First-principles data

AlAgLiBS4 [I-4, no. 82] by r²SCAN -> V/N 17.9 Å3/atom
Pb2Nb4Ta19 [P4/mmm, no. 123] by r²SCAN -> modulus of rigidity (G) 48 GPa, elastic modulus (E) 132 GPa
pyrochlore Y2Ge2O7 [Fd-3m], neutral O vacancy by PBEsol -> total magnetic moment change ΔM upon vacancy formation 0.00 μ_B
Pt2Ge5 [C2/c, no. 15] by r²SCAN -> bulk modulus K 123 GPa
Co4Sc3Cr2V3O16 [P2] by HSE06 -> calculated minimum direct band gap 2.90 eV
Zn23Be2S24 [Cm], neutral Zn vacancy, Zn-rich by r²SCAN -> defect formation enthalpy ΔHf 0.50 eV
HfTa2B2C2 [P63/mmc] by r²SCAN -> E_surf for the lowest-energy termination of the most easily formed face in the C-rich limit 2.58 J m-2, work function Φ for the most stable facet and termination at the C-rich limit 3.83 eV
post-aragonite SrCO3 [Pmmn, no. 59] by r2SCAN+rVV10 -> V/N 11.4 Å3/atom [expt.: SrCO3 (Pnma): volume = 12.84 Å³/atom (diffraction)]